DFT results

Y3RhIn2Al3 [P-62m], (10-10) surface, 18.5 Å film by LDA => workfunction 3.7 eV
hexagonal CaPtAs(112̄0) [P6̄m2, no. 187], 6.3 Å thick by SG4 => workfunction 3.5 eV
YAuSi [Pnma] by HSE12s => DOS within ~0.4 eV of E_F 0.268 states/eV per atom
orthorhombic ordered Sb₂Se₀.₅Te₂.₅ [Imm2, no. 44], neutral vacancy on the Sb sublattice (V_{Sb}) (site 2 of 4), supercell of 30 atoms by PBEsol => DOS within ~0.4 eV of E_F 0.539 states/eV per atom
orthorhombic vanadium pentoxide [Fdd2, no. 43] by GW (G₀W₀@r2SCAN) => calculated largest energy gap near the Fermi level 5.151 eV, calculated energy gap between occupied and unoccupied states 5.151 eV [measured: V2O5 (layered bulk V2O5, Pmmn): optical gap 2.35 eV (optical measurement from earlier literature)]
Mg3Pb4Se7 [C2/m], (110) surface, 8.0 Å film by HSE06 => calculated E_gap 2.5 eV
monoclinic Ge₃SiC [Cm, no. 8], B atom occupying a C lattice site (B_{C}) (next to 3 Ge and 1 Si), 1 out of 6 by HSE06 => DOS within ~0.4 eV of E_F 0.066 states/eV per atom
spinel magnesium indium selenide, neutral Se interstitial (Seᵢ), 28-atom cell, chemical potentials of the pure elements by HSE06 (remark: doubtful: it includes the strain energy of another functional's geometry) => energy of formation 1.5 eV